DFT results

1. MgCdTe2 (space group P3m1): hybrid DFT (HSE06) calculated bandgap energy 2.12 eV
2. Co3 Ru2 Si5 (space group P4/mmm, No. 123): DFT (r2SCAN) (remark: doubtful: it includes the strain energy of another functional's geometry) enthalpy of formation -0.41 eV per atom
3. C1 O1 Zr6 (space group P312, No. 149): DFT (PBE) density of electronic states g(E) within roughly 0.4 eV on either side of the Fermi level 0.785 states/eV per atom
4. Pd4 Pt2 Si3 (space group Amm2, No. 38): DFT (PBE) enthalpy of formation -0.71 eV per atom
5. C1 Hf2 N1 (space group R-3m, No. 166), Zr_Hf (next to 3 C and 3 N), doped with 6.25% zirconium: DFT (PBEsol) a-axis length 3.225 angstrom, lattice parameter c 31.52 angstrom, average distance from the dopant site to its 6 nearest neighbors 2.301 angstrom, change in average atomic volume 0.259 %
6. ZrCuSiAs (space group P4/nmm): DFT (PBEsol) mean atomic volume 15.8 Å³ per atom
7. As2 Mg1 Sn1 (11-20) (space group R3m, No. 160), 8.7-Å-thick slab: RPBE surface formation energy 0.41 J/m^2
8. YSc4N5 (space group C2/m), (100) surface, 9.4 Å film: DFT (PBE) mean nearest-neighbour (NN) spacing 2.104 angstrom, height difference between the highest and lowest nuclei in the film 7.893 angstrom, separation of the closest pair of atoms 2.019 angstrom
9. Bi1 O6 Ru2 Ti1 (space group R3, No. 146): DFT (PBEsol) maximum atom-resolved spin moment 0.465 Bohr magnetons
10. sphalerite-type ZnTe: bond-order (force field) polycrystalline shear modulus in the Voigt-Reuss-Hill approximation 21.03 GPa, Young's modulus E in the Hill approximation 56.32 GPa, stiffness matrix element C11 78.28 GPa, stiffness matrix element C12 48.35 GPa, stiffness matrix element C44 26.42 GPa, Poisson's ratio (Voigt–Reuss–Hill average) 0.339 [experimental value: shear modulus = 23 GPa (polycrystal, 298 K), Young's modulus = 64 GPa (zincblende, isotropic polycrystal average), C11 = 72.2 GPa (cubic), C12 = 40.7 GPa (300 K), C44 = 31.2 GPa (300 K), Poisson's ratio = 0.3 (isotropic average of measured elastic constants)]
11. Au (space group Fm-3m), (111) surface, 21.2 Å film: WC (remark: doubtful: it includes the strain energy of another functional's geometry) surface formation energy 0.95 J/m^2 [experimental value: Au (Fm-3m): mean surface energy = 1.35 J/m²]
12. Ga4 In1 Sb5 (space group Cm, No. 8), Ga_Sb⁰ (site 5 of 5), 30-atom simulation cell, with respect to the elemental phases: SevenNet-0 (machine-learned potential) formation energy E_f 0.66 eV
13. SrTiNi2Sb2 (space group R3m): DFT (PBE) calculated bandgap energy 0.00 eV
14. Sb2 Te3 (space group R-3m, No. 166), nanosheet, layer count 2: HSE06+D3(BJ) calculated bandgap energy 0.59 eV [experimental value: bulk Sb2 Te3 (R-3m): band gap = 0.3 eV (300 K)]
15. C2 Nb1 Si1 (11-20) (space group P6₃mc, No. 186), 4.8-Å-thick slab: DFT (PBE) (remark: doubtful: the average over energy may be far from the value at the Fermi level itself, and can even change the other way) density of electronic states g(E) within roughly 0.2 eV on either side of the Fermi level 0.224 states/eV per atom
16. wurtzite MgTe, V_Mg⁰, biaxial ε∥ = -0.75% on (0001), 36 atoms/cell: DFT (PBE) mean outward displacement of first-shell atoms from the defect site -0.102 angstrom, maximum atomic displacement in the host lattice 0.134 angstrom